First-principles data

When TiIrZnAl [F-43m] is calculated with r2SCAN+D3(BJ)-ATM, the formation energy is -0.75 eV/atom.
We ran r2SCAN+rVV10 on Heusler SnPd₂Mn and found that its formation energy is -0.57 eV/atom.
When InCd₂NaS₄ [I-42m, no. 121] is calculated with GGA-PBEsol, the formation energy is -0.75 eV/atom.
When Ca₂SbI [R-3m, no. 166] is calculated with r²SCAN, the formation energy is -1.53 eV/atom.
When CuNa₄RbO₂Se [P4/mmm, no. 123] is calculated with r²SCAN, the formation energy is -1.20 eV/atom.
When Nb₂Hf [Cmmm, no. 65] is calculated with PET-MAD-S 1.6 (machine-learned potential), the formation energy is 0.06 eV/atom.
When Zn₃MgS₂Se₂ [Fmm2, no. 42] is calculated with PET-OMat-S (machine-learned potential), the formation energy is -0.89 eV/atom.
When Al₂AuCuS₄ [I-4, no. 82] is calculated with GGA-PBEsol, the formation energy is -0.72 eV/atom.
When GaN (P63mc) is measured, the formation enthalpy is -160 kJ/mol (298 K, thermochemical tables). When zinc-blende GaN [F-43m] is calculated with RPA@r2SCAN, the formation energy is -0.63 eV/atom.
When GaInTe₅ [I-4, no. 82] is calculated with PET-OMAD-S (machine-learned potential), the formation energy is -0.20 eV/atom.
We ran SCAN on KLaTe2 [R-3m] (remark: doubtful: it includes the strain energy of another functional's geometry) and found that its formation energy is -1.69 eV/atom.
When In2Ga2AlN5 [R3m] is calculated with PET-MAD-S 1.6 (machine-learned potential), the formation energy is -0.55 eV/atom.
When Hf5SnSe12 [F222] is calculated with GGA-PBEsol, the formation energy is -1.07 eV/atom.
When VTaMo₂C₄ [R-3m, no. 166] is calculated with DFT-LDA (remark: doubtful: it includes the strain energy of another functional's geometry), the formation energy is -0.24 eV/atom.
When Cs₃SeO₄F [P-43m, no. 215] is calculated with HSE, the formation energy is -1.71 eV/atom.
When Au₃Sr₂BaO₆ [C2/m, no. 12] is calculated with r²SCAN, the formation energy is -1.50 eV/atom.
We ran N12 on GaAl₃In₂Zn₂Sr₂ [C2, no. 5] and found that its formation energy is -0.22 eV/atom.
When Bi₄Au₃AgCa₂Ba₂ [Cm, no. 8] is calculated with HSE (remark: doubtful: it includes the strain energy of another functional's geometry), the formation energy is -0.79 eV/atom.
We ran r2SCAN+rVV10 on NiTaO4 [I-4m2] (remark: doubtful: a missing or small moment may come from starting with too little spin, or none) and found that its formation energy is -2.13 eV/atom.
We ran mBEEF on SnCsSb [R3m, no. 160] and found that its formation energy is -0.38 eV/atom.
When Cu₅MoNbTi [P4/mmm, no. 123] is calculated with HSE, the formation energy is 0.13 eV/atom.
We ran DFT-LDA on TiTaMo2Ge2 [P4mm] and found that its formation energy is -0.32 eV/atom.
When Sc2S3 (Fddd) is measured, the formation enthalpy is -1171.5 kJ/mol (298 K). We ran GGA-PBEsol on Sc₂S₃ (scandium(III) sulfide) [P2₁/m, no. 11] and found that its formation energy is -1.94 eV/atom.
When SrBa₂SO₆ [Fm-3m, no. 225] is calculated with optB88-vdW, the formation energy is -2.53 eV/atom.
We ran r²SCAN on GaMgBa [P4/nmm, no. 129] and found that its formation energy is -0.37 eV/atom.
We ran WC on BiLiS₂ [R-3m, no. 166] and found that its formation energy is -0.61 eV/atom.
When W₂PbBaO₈ [I-4m2, no. 119] is calculated with r2SCAN+rVV10, the formation energy is -2.43 eV/atom.
We ran PET-OMat-S (machine-learned potential) on SnSi₆C [Pm, no. 6] and found that its formation energy is 0.23 eV/atom.
When CrNi2 [P63/mmc] is calculated with r²SCAN (remark: doubtful), the formation energy is 0.20 eV/atom.
We ran GGA-PBEsol on Mo₂CrK₃O₆ [C2/m, no. 12] (remark: not the ground state) and found that its formation energy is -1.61 eV/atom.
We ran LAK on BaRbP [P6₃/mmc, no. 194] and found that its formation energy is -0.81 eV/atom.
We ran GGA-PBEsol on Ga₃CuPt₂Mg₃ [P-62m, no. 189] and found that its formation energy is -0.52 eV/atom.